HfTi7O16 (P-42m) by r2SCAN meta-GGA → B_0 198 GPa
Sr8Hf3Ge5O24 (Pm-3m) by r2SCAN meta-GGA → B_0 188 GPa
YNi3Ga9 (R32) by r²SCAN+U → B_0 111 GPa
ZnBeS2 (Pna2_1) by r²SCAN+rVV10 → B_0 89 GPa
MgRh2Ga (P6_3/mmc) by r2SCAN meta-GGA → B_0 142 GPa
Rh3Ir5 (P4/mmm) by r2SCAN meta-GGA → B_0 341 GPa
HfZr2Si2 (P4/mbm) by r2SCAN meta-GGA → B_0 142 GPa
ThZrAs2 (R-3m) by r2SCAN meta-GGA → B_0 113 GPa
Mg8TcCd8Sn15As32 (P-4) by r²SCAN+rVV10 → B_0 57 GPa
Mg3V2O8 (Cmce) by r2SCAN meta-GGA → B_0 120 GPa
Zn3Be4O7 (P6_3) by r2SCAN meta-GGA → B_0 184 GPa
Na2NdHSiO4 (I4/mcm) by r2SCAN meta-GGA → B_0 87 GPa
ZrWTeO8 (P2) by r2SCAN meta-GGA → B_0 104 GPa
Na2HgSiS4 (I-4) by r2SCAN meta-GGA → B_0 36 GPa
RhTe2 (Pa-3) by r²SCAN+rVV10 → B_0 109 GPa
Zr7MoB16 (P6/mmm) by r2SCAN meta-GGA → B_0 250 GPa
RaBaAlNbO6 (F-43m) by r2SCAN meta-GGA → B_0 171 GPa
MgHg10TcSe4S8 (P1) by r²SCAN+rVV10 → B_0 58 GPa
SmNi4In (F-43m) by r2SCAN meta-GGA → B_0 143 GPa
LiLaBi4O12 (P21/m) by r²SCAN+rVV10 → B_0 74 GPa
Y4GaTe3 (P6_3/mmc) by r2SCAN meta-GGA → B_0 60 GPa
UTaC2 (P6_3/mmc) by r2SCAN meta-GGA → B_0 238 GPa
CoSnTe (Pbca) by r2SCAN meta-GGA → B_0 96 GPa
Gd12Mg3Al10Si6O48 (R-3) by r2SCAN meta-GGA → B_0 169 GPa
OsGa2 (Fddd) by r2SCAN meta-GGA → B_0 202 GPa
Y4AlTe3 (P2/c) by DFT (PBEsol) → B_0 61 GPa
Hf3Ti3N5 (Cm) by r2SCAN meta-GGA → B_0 239 GPa
RbLiCuPO4 (P32) by r2SCAN meta-GGA → B_0 52 GPa
FeGaO3 (P2_1/m) by r²SCAN+U → B_0 171 GPa; vs lab value: FeGaO3 (R3c): bulk modulus = 223 GPa (powder, synchrotron X-ray diffraction in a diamond anvil cell)
NaCr4Ru(CO)20(C2HNF2)3(CN)F2 (P1) by r²SCAN+rVV10 → B_0 12 GPa
Nb31CrGe15B (Cm) by DFT (PBEsol) → B_0 195 GPa
Ag3Al5S9 (P1) by r2SCAN meta-GGA → B_0 51 GPa